Calculated properties

crystal  space group  system  functional  remark  result  observed
yttrium and tantalum co-doped Hf0.5Zr0.5O2, antipolar orthorhombic phase (Pbca), at 3.12% and 3.12% of cation sites, respectively  -  relaxed lattice parameters and positions (zero stress), one Hf15Zr15YTaO64 SQS, no configurational averaging  LDA  not checked against measurements  shortest edge length of the pseudo-cubic unit cell 4.972 angstrom; intermediate axis length of the pseudocubic unit cell 5.021 angstrom; pseudocubic long-axis length 5.195 angstrom  -
gaseous CH3CH2CHCH2  -  10 Pa mixed with 100 Pa of N2  unimolecular rate theory on ωB97M(2)//PBE0-D3(BJ)  the same calculation in ωB97M-V missed its lab check on main-group rates; faster routes may be missing  log10 of an upper bound on the total one-step unimolecular decomposition rate in s⁻¹ at 100 °C -26.3; log10 of an upper bound on the total one-step unimolecular decomposition rate in s⁻¹ at 200 °C -16.8; log10 of an upper bound on the total one-step unimolecular decomposition rate in s⁻¹ at 300 °C -10.7; log10 of an upper bound on the total one-step unimolecular decomposition rate in s⁻¹ at 400 °C -6.3; T(k_tot,upper = 0.01 s⁻¹) for one-step unimolecular decomposition 545 °C  -
Hf(N(CH3)2)* → Hf* + N(CH3)2* on Hf/N-terminated HfN(100)  -  -  RPBE//rev-vdW-DF2  the program warned about an electronic state  activation energy (Ea) relative to the adsorbed reactant state 1.16 eV  -
gaseous TiBr3  -  name: titanium tribromide  r2SCAN-D4//ωB97X-D3(BJ)  -  vertical ionization energy 8.53 eV  -
Cl_Se in free-standing monolayer 2H-MoSe2  -  -  HSE06  such sites, shapes and spins missed their lab check  nearest-neighbor Cl–Mo distance in charge state -1 2.55 angstrom; Bader charge of the Cl atom in charge state -1 -0.60 e  -
Pd5Cu5B2  F-43m  r2SCAN structure  HSE06  -  product of bulk resistivity and electron mean free path, ρ₀λ, for constant mean free path 24.5 ×10⁻¹⁶ Ω m²  -
alpha-cristobalite SiO2 (101) surface, single silanol coverage 4.9 /nm²  -  reaction Sn-O-H* + Hf(NMe2)4 → Sn-O-Hf(NMe2)3* + HNMe2 (next cycle's ligand exchange; following O-H* + SnCl4 → O-SnCl3* + HCl and then O-SnCl3* + H2O → O-SnCl2(OH)* + HCl and then O-SnCl2(OH)* + H2O → O-SnCl(OH)2* + HCl and then O-SnCl(OH)2* + H2O → O-Sn(OH)3* + HCl; the grafted Sn is bonded to one O and one OH of the surface), lateral cell area of 1.63 nm²  ωB97M-V//r2SCAN+rVV10  not checked against measurements; other bonds change too  reaction energy from separated reactants to separated products -1.65 eV; reaction energy to the adsorbed product state, referenced to the separated reactants, before desorption -3.32 eV; desorption energy of the gaseous product 1.66 eV  -
gas-phase dissociative ionization e⁻ + Mo(EtCp)(CO)(NO) → Mo(EtCp)(NO)⁺ + CO + 2 e⁻  -  -  r2SCAN-D4//ωB97X-D3(BJ)  not checked against measurements; the double hybrid and the other functionals disagree  minimum energy thermochemically required for the reaction at 0 K 8.50 eV  -
gaseous SiCl4(PMe3)  -  name: tetrachloro(trimethylphosphine)silicon  B2GP-PLYP-D3(BJ)//ωB97X-D3(BJ)  not checked against measurements  vertical ionization energy 9.41 eV; IE_ad (cation made up of loosely associated fragments) 7.56 eV; EA (adiabatic) 0.63 eV; anion vertical detachment energy 1.91 eV  -
alpha-gallium oxide  R-3c, no. 167  gallium-site carbon, defect charge +1, C in a relaxed off-site position, scattering by free carriers excluded, 1e20 defects per cm³, mean over crystal directions  PBEsol (partly with r2SCAN force constants) + T-matrix and Boltzmann transport  the same calculation in r2SCAN missed its lab check on dopants that give free carriers; the defect's scattering is probably a little low  κL (300 K, defect IFC perturbation only) 12.0 W/m·K  -
free-standing wurtzite (P6_3mc) ZnO(10-10) slab with 6 cation layers  -  2×1 cell, with 2 × (O replaced by 2 F) on each face per 34 Å² cell  r2SCAN+rVV10  not checked against measurements  surface energy γ (mean of both faces, relative to the crystal and free HF and H2O at 0 K) -0.2 J m⁻²; energy relative to the bulk wurtzite (P63mc) phase and free HF and H2O at 0 K -26.9 meV per cation; E(products) − E(reactants) per O replaced by 2 F when the clean slab reacts with HF and liberates H2O -1.517 eV; absolute vacuum-level difference between the two surfaces 0.00 eV; ionization energy shift with respect to the bare film (referenced to the bulk band edge, average of both faces) 1.69 eV  -
fluorinated bixbyite In2O3(111), with 3.4 F per nm²  -  reaction In(CH3)2* + F* + Al(CH3)3(g) → In(CH3)3* + AlF(CH3)2(g) at a top In atom (originally bonded to 3 O and 3 F), 1.78 nm² cell  HSE06-D3(BJ)//r2SCAN+rVV10  not checked against measurements; a state may be metastable  reaction energy of ligand uptake 0.14 eV  -
amorphous Al2O3 surface bearing 7.2 OH groups per nm²  -  reaction Ru(chd)(CO)3 → Ru(chd)(CO)2* + CO (Ru(chd)(CO)3 = tricarbonyl(1,3-cyclohexadiene)ruthenium), slab cell with a surface area of 1.11 nm²  ωB97M-V//r2SCAN+rVV10  not checked against measurements; one patch of a glass that a learned potential made; other bonds change too; the slab has a lower form  final-state energy with products adsorbed, relative to reactants at infinite separation -0.23 eV; reaction energy from the separated reactants to the separated products 0.04 eV; desorption energy of the gaseous by-product 0.27 eV  -
gaseous InMe2(NMe2)⁻  -  doublet, anion of: (dimethylamido)dimethylindium  ωB97X-D3(BJ)  -  indium–carbon distance (centre to ligand) 2.219 angstrom; In–N distance 2.142 angstrom; C-In-C bond angle 113 degrees; C-In-N bond angle 104 degrees  -
low-density amorphous InGaZnO4 (4.75 g/cm³)  -  O atom (bonded to 1 In and 2 Zn; 3.51 Å from the defect) at an O vacancy (charge +2; the missing O was bonded to 2 In and 1 Zn; nearest metals Zn at 2.4 Å, Zn at 2.8 Å, In at 2.9 Å, Ga at 3.9 Å and Zn at 4.0 Å)  r²SCAN  not checked against measurements; a learned potential made the glass; includes a lasting rearrangement of the glass; without the cell's charged background, about 0.2 eV higher per unit of positive charge; with the core hole its sign may differ  O 1s XPS binding energy shift (initial-state approximation) referenced to the mean of all O sites in the defect-free film -0.37 eV; initial-state contribution to the O 1s binding energy shift, referenced to the same atom with no defect present 0.07 eV  -
a free-standing (101) film of 8 cation layers cut from tetragonal (P42/nmc) HfO2  -  indexed on a 3.6 × 3.6 × 5.2 Å cell, with 4 × (O replaced by 2 F) on each face per 45 Å² cell  r2SCAN+rVV10  not checked against measurements; it may have no barrier to the lower form; only metastable; the k-mesh can miss a band edge  ionization potential (IP) at the face with the higher vacuum level 8.29 eV; IP (surface with the lower vacuum level) 8.14 eV; electron affinity χ on the side with the higher vacuum level 3.55 eV; electron affinity χ at the face with the lower vacuum level 3.40 eV; calculated bandgap (counting any surface states) 4.7 eV  -
the reaction CH3C* → CH2C* + H* on Si-terminated NiSi2(111)  -  -  optB88-vdW//rev-vdW-DF2  the same calculation in rev-vdW-DF2 missed its lab check  activation energy (Ea) relative to the adsorbed reactant state 1.00 eV  -
the reaction cyclo[CCCHCHCH]* → CCHCHCHC* on Rh(211)  -  -  rev-vdW-DF2  this method missed its lab check  activation energy (Ea) relative to the adsorbed reactant state 0.44 eV  -
gas-phase dissociative electron attachment e⁻ + TeCl(NEtMe) → Te(NEtMe)⁻ + Cl  -  -  PBE0-D3(BJ)//ωB97X-D3(BJ)  not checked against measurements  minimum energy thermochemically required for the reaction at 0 K 1.18 eV  -
I⁻ + InCl2⁺ ion-pair channel of gas-phase InCl2I under electron impact  -  -  r2SCAN-D4//ωB97X-D3(BJ)  not checked against measurements  minimum energy thermochemically required for the reaction at 0 K 7.79 eV  -
SrAu2Si2  I4/mmm  -  r²SCAN  -  length of lattice vector a 4.428 angstrom; c-axis lattice parameter 10.123 angstrom  a = 4.37, c = 10.14 Å (diffraction)
NiSi (nickel monosilicide)  Pnma, no. 62  interstitial ruthenium (Ru_{i}) diffusion, c > a > b  PBEsol on r2SCAN geometries  not checked against measurements  migration barrier Em (∥ [010]) 2.93 eV; upper bound on Em for in-plane migration in (001) 3.48 eV; upper bound on the migration barrier for three-dimensional diffusion 3.48 eV; solution energy at the highest saddle point, relative to bulk Ru 3.71 eV; E_int − E_min, with E_int for the true interstitial and E_min for the lowest-energy form, on a host site 2.10 eV; direct interstitial hopping barrier (no intermediate substitutional configuration) 1.69 eV  -
zinc-blende SiGe  F-43m, no. 216  silicon-site selenium, atomically ordered alloy, global-minimum geometry for each charge state q  r²SCAN  not checked against measurements  trap level Et − Ev (2+/1+) 0.11 eV; pressure derivative of the (+2/+1) level position above the valence-band maximum -2 meV/GPa; pressure coefficient of EC − ε(+2/+1) -16 meV/GPa  -
5-layer stack of BN in Ab Ca Bc Ab Ba stacking  -  site order: bottom to top, uppercase = anion  LDA  not checked against measurements  valence-band maximum (VBM) vs. vacuum above the slab -6.134 eV; conduction band minimum relative to the top vacuum level -2.250 eV  -